Ta4Rh9Pt7 (space group Pmm2) | DFT (r2SCAN) | density: 16.86 g/cm³ | energy above competing phases: 6 meV/atom | cohesive energy: 6.63 eV/atom | states at Fermi level: 0.74 per eV per atom
orthorhombic Pd8IrCo (space group Cmmm) | DFT (r2SCAN) | formation energy: 0.03 eV per atom
CaRhSi (space group P4/nmm), (001) surface | DFT (r2SCAN) | surface energy: 0.51 J/m²
(001)-oriented triclinic Ca2LiICl3F surface (space group P-1) | r2SCAN+rVV10 | surface energy: 0.08 J/m²
pyrochlore Mn2Gd2O7 | DFT (r2SCAN) | largest atomic moment: 6.81 μB | magnetisation: 1.87 T | lead of parallel spins over the best other order: 4 meV per magnetic atom
(011)-oriented orthorhombic Mo3ZrN6 surface (space group Pmn21) | DFT (r2SCAN) | surface energy: 2.60 J/m²
(001)-oriented tetragonal Pa3BaN3Te surface (space group P4/nmm) | DFT (r2SCAN) | surface energy: 0.19 J/m²
rhombohedral Bi3Ba7NaTe3 (space group R3) | hybrid DFT (HSE06) | calculated band gap: 1.51 eV
NaLu6Pt7 (space group R-3) | MS2 | magnetic moment: 0.00 μB per atom
monoclinic MoNi4Mg14LiO20 (space group P21/m) | r2SCAN+U | bulk modulus: 172 GPa
KBaHO (space group P4/nmm) | DFT (r2SCAN) | formation energy: -1.51 eV per atom
pure-silica zeolite A (SiO2) | hybrid DFT (HSE06) | calculated least direct gap: 7.37 eV; vs expt.: SiO2 (P42/mnm): optical gap 8.75 eV (single crystal, 290 K, optical absorption threshold)
orthorhombic Bi3Ba6O (space group Cmc21) | r2SCAN+rVV10 | density: 5.37 g/cm³ | energy above competing phases: 120 meV/atom | cohesive energy: 3.78 eV/atom | states at Fermi level: 0.28 per eV per atom
tetragonal HfCdMgTe4 (space group I-4) | r2SCAN+rVV10 | formation energy: -0.67 eV per atom
ScZr5Cu2Ga2Si7S2 (space group Pmmn) | DFT-LDA | volume: 15.9 Å³ per atom
orthorhombic Sc3Sr2Ge4 (space group Pnma) | DFT (r2SCAN) | density: 4.75 g/cm³ | energy above competing phases: 6 meV/atom | cohesive energy: 4.30 eV/atom | states at Fermi level: 0.21 per eV per atom
trigonal HfCaTeO6 (space group P312) | r2SCAN+rVV10 | magnetic moment: 0.00 μB per atom
CsLi2TlTiO4 (space group Ima2) | r2SCAN+rVV10, quasi-harmonic to first order | mean linear thermal expansion at 300 K by r2SCAN: 16.5 10⁻⁶/K | mean linear thermal expansion from 300 to 1000 K by r2SCAN: 18.3 10⁻⁶/K | mean Grüneisen parameter at 300 K by r2SCAN: 0.99 | thermal pressure coefficient at 300 K by r2SCAN: 2.11 MPa/K
orthorhombic InPd5Y (space group Cmmm) | DFT (r2SCAN) | volume: 16.9 Å³ per atom
Y3Bi5O12 (space group I-43m) | DFT (r2SCAN) | volume: 16.6 Å³ per atom
Hf3C2Sb2 (space group R-3m) | DFT (r2SCAN) | volume: 19.1 Å³ per atom
monoclinic Hf5InLa3Se3S10 (space group C2/m) | DFT (r2SCAN) | shear modulus: 21 GPa | Young's modulus: 56 GPa
tetragonal Cd4Au (space group I4/m) | r2SCAN+rVV10 | magnetic moment: 0.00 μB per atom
cubic Sr2GeO4 (space group Fd-3m) | DFT (r2SCAN) | bulk modulus: 120 GPa